Calculated properties

| Compound | Space group | System | Functional | Remark | Result | experiment |
|---|---|---|---|---|---|---|
| VWRh6 | P4/mmm | - | DFT-HSE06 | - | E_form -0.42 eV/atom | - |
| CuAgZnSiSTe3 | P1 | biaxially strained by +1.6% in the (001) plane, cell otherwise fixed | DFT-HSE06 | - | average nearest-neighbor distance ⟨d_NN⟩ 2.428 Å; shortest center-to-vertex distance in the Ag coordination polyhedron 2.565 Å; first-shell Ag bond distance (max.) 2.798 Å | - |
| Si2CGe | P-4m2 | - | DFT-r2SCAN | without LO-TO splitting | top zone-centre optical mode 662 cm^-1 | - |
| Ti2TaBi | P4/mmm | - | PET-OMAD-S (machine-learned potential) | - | single-crystal elastic constant C44 51.97 GPa; ν_VRH 0.343; longitudinal wave velocity of the polycrystalline aggregate 3.910 km/s; aggregate shear-wave velocity V_S 1.910 km/s; Θ_D (elastic) 241.2 K | - |
| K2InTlI6 | R3 | - | MVS | - | m_h* (harmonic average over directions) 1.175 m0 | - |
| Ti4Zn | I4/mmm | - | vdW-DF3-opt2 | - | D(E) averaged from about 0.2 eV below to about 0.2 eV above E_F 1.327 states/eV per atom | - |
| Cu2CdSiSe4 | I-42m | - | LC-ωPBE | - | bulk modulus B_0 75 GPa | - |
| TlCdRhCl6 | P312 | biaxially strained by +1% in the (10-10) plane, cell otherwise fixed | DFT-r2SCAN | - | min. optical phonon freq. at Γ (imag. as negative) 31.13 cm^-1 | - |
| Ta5VN6 | P-6 | - | DFT-HSE06 | doubtful | D(E) averaged from about 0.4 eV below to about 0.4 eV above E_F 0.087 states/eV per atom | - |
| NaSbTe2 | R3m | - | DFT-r2SCAN | - | m_h* (harmonic average over directions) 0.515 m0 | - |
| In2ScAlO6 | R-3 | - | HSE06+BSE | - | index of refraction at 589 nm (excitons included) 2.151 | - |
| H3SBr | R3m | -1.5% axial strain in the [1-100] direction | BEEF-vdW | doubtful: it relaxed to a cell whose proportions differ from the given one's by over 8% | volume 18.1 A^3/atom | - |
| beta-Ga2Se3 | Cc | +4.5% biaxial strain in the (010) plane, other dimensions held | DFT-r2SCAN | - | static ε_r 10.9 | - |
| SrCaMgN6C6O6 | R3 | - | DFT-HSE06 | - | bulk modulus B_0 70 GPa | - |
| Zn2Ga2O5 | R3m | -1.5% biaxial strain in the (10-10) plane | DFT-r2SCAN | without LO-TO splitting | top zone-centre optical mode 692 cm^-1 | - |
| potassium calcium bromide (KCaBr3) | Cmcm | - | WC | - | min. optical phonon freq. at Γ (imag. as negative) 38.24 cm^-1 | - |
| GdSnAl3 | I4mm | at the lattice parameters of GdGaAl3 | DFT-r2SCAN | - | D(E) averaged from about 0.2 eV below to about 0.2 eV above E_F 0.399 states/eV per atom; spin polarization near the Fermi level 17.50 %; largest local magnetic moment (spin contribution) 7.170 μ_B | - |
| MgNiCu | Imma | - | DFT-r2SCAN | - | E_form -0.13 eV/atom | - |
| SnWMoS6 | Cm | -1% axial strain in the [010] direction | r²SCAN+D3(BJ) | without LO-TO splitting | top zone-centre optical mode 435 cm^-1 | - |
| Nb3Au2 | I4/mmm | +3% uniaxial strain along [100] | DFT-r2SCAN | - | volume 17.8 A^3/atom | unstrained Nb3Au2 (I4/mmm): volume 17.34 Å³/atom (diffraction) |
| IrGe | P4/nmm | - | BLYP | - | E_form 0.03 eV/atom | IrGe (Pnma): formation enthalpy -66.2 kJ/mol (by direct synthesis calorimetry) |
| strontium stannate (SrSnO3) | Cmcm | -0.8% axial strain in the [100] direction | DFT-PBEsol | - | E_strained − E_unstrained 0.776 meV atom⁻¹; uniaxial stress σ (positive in tension) -2.371 GPa | - |
| Ti3V | Cmcm | - | BEEF-vdW | - | E_form 0.06 eV/atom | - |
| quaternary Heusler VFeCoSi | - | - | BLYP | - | calculated bandgap 0.00 eV | - |